Simulation summary

Within r²SCAN, Ba₂LaTaO₆ (R3̄) ((0001) plane strained biaxially by +3%) (remark: doubtful) is found to have a hole effective mass m_h* harmonically averaged over directions of 2.620 m_e.
Within HSE06@PBE, NbNO (I41md) is found to have a calculated lowest direct bandgap of 2.818 eV. Measurements on NbNO (P21/c) find a band gap of 2.1 eV (film).
Fe (Fm-3m) (no spin) was studied in PBEsol, where its calculated E_gap equals 0.00 eV. Experiment gives Fe (phase not stated) a band gap of 0 eV (a metal, no gap).
TiRuIrAl (P4mm) ((110) plane strained biaxially by +3.6%) was studied in PBEsol (remark: without LO-TO splitting), where its ω_max(Γ) equals 373 cm-1.